DFT results

Cd₃H₄O₅ [P3̄m1] by r²SCAN+D3 => ΔH_f -1.2 eV/atom
C₅HfTa₂W₂ [R3̄m] by DFT (r2SCAN) => calculated band gap 0.0 eV
Ba2YBiO6 [R-3] by r²SCAN, under hydrostatic pressure => bulk modulus under hydrostatic pressure 127 GPa
Ca₂Si [Fm3̄m], compare: structure by DFT-PBE => V_atom (PBE) 30.68 Å3/atom, formation energy ΔE_f at the Perdew–Burke–Ernzerhof level -0.452 eV/atom [measured: Ca2Si (Pnma): formation enthalpy -168 kJ/mol (powder, 298 K, Knudsen effusion mass spectrometry and microbalance)]
B₆EuNbV [P6mm] by DFT (r2SCAN) => compression modulus 221 GPa
AuCeIn [P6̄2m] by DFT-PBE => compression modulus 67 GPa
Na₂O₆TcW [C2/m] by r²SCAN+U => calculated band gap 0.2 eV
BiLuSe₃ [R3m] by hybrid DFT (HSE06) => calculated direct gap E_g^dir 1.45 eV
scheelite O₄ScV by DFT (r2SCAN) => calculated direct gap E_g^dir 2.77 eV [measured: O4ScV (I41/amd): optical gap 3.49 eV (77 K, lowest band of the luminescence excitation spectrum)]
Cl₆Fr₂NaSb [R3̄m] by HSEsol => cell volume per atom 32 Å3/atom
Mn₂NZn₂ [I4/mmm] by DFT-PBE => ΔH_f -0.1 eV/atom
H₁₂Li₅Pt₂ [C2] by DFT (r2SCAN) => H-s PDOS at E_F 0.064 per eV per atom of any kind